At the HSE06 with spin-orbit coupling level, orthorhombic silicon monoselenide (Cmcm) shows a computed band gap E_g of 0.53 eV.
According to HSE06+D3, monoclinic LiMg2Cd2AlTe6 (C2) has a computed band gap E_g of 2.75 eV.
At the r2SCAN level, interstitial H in half-Heusler TiPtGe (F-43m) (remark: in a cell of 12 atoms) shows a volume occupied by a single inserted H atom of 2.2 Å^3.
At the r2SCAN level, hexagonal Li2Hf3N4 (P6_3mc) shows a formation energy per atom of -1.56 eV/atom.
According to HSE06, hexagonal K2NaAs (P6_3/mmc) has a computed smallest direct band-gap energy E_g,dir of 0.72 eV, a computed fundamental gap including spin–orbit effects of 0.64 eV, a density ρ of 2.24 g cm⁻³ and an E_hull (compound itself excluded from the hull) of -18 meV/atom.
When ZrO2 (phase not stated) is measured, the linear thermal expansion coefficient is 10 10⁻⁶/K (engineering ceramic). According to r²SCAN, quasi-harmonic to first order, anatase-type zirconium oxide (I4_1/amd) has a mean linear thermal expansion coefficient at 300 K from r2SCAN of 1.8 10⁻⁶/K, an average linear thermal expansion coefficient from 300 to 1000 K calculated with r2SCAN of 2.9 10⁻⁶/K, an average Grüneisen parameter at 300 K (r2SCAN) of 0.46 and a r2SCAN thermal pressure coefficient at 300 K of 1.00 MPa/K.
In the lab, Ga0.5Al1.5O3 (alloy, R-3c) shows a band gap of 7.88 eV (film, XPS energy-loss onset). At the DD-RSH-CAM with spin-orbit coupling level, rhombohedral ordered Ga0.5Al1.5O3 (R3) shows a computed band gap E_g of 8.65 eV.
According to r²SCAN+rVV10, monoclinic CdIn4As4Te (C2/m) has a net magnetization of 0.00 μB per atom.
At the r2SCAN level, the (110) surface of Bi3Pd3O11 (Pn-3) shows an E_surf of 1.30 J/m².
According to HSE06+TS (on r²SCAN+rVV10's structures), monoclinic AlV2O6F·2H2O (C2/m) (scheme: MBD-FI, parts: layers) has an interlayer binding energy at the HSE06+TS level of 60.7 meV/Å².
At the r2SCAN level, tetragonal Mg3NiTi4N8 (P-4m2) shows a maximum magnetic moment on an individual atom of 1.36 μ_B, a magnetization of 0.00 T and an E(lowest non-FM order) − E(FM) of -238 meV per magnetic atom.
According to r2SCAN, trigonal RhZr2Te6 (P-3m1) has a formation energy per atom of -0.84 eV/atom.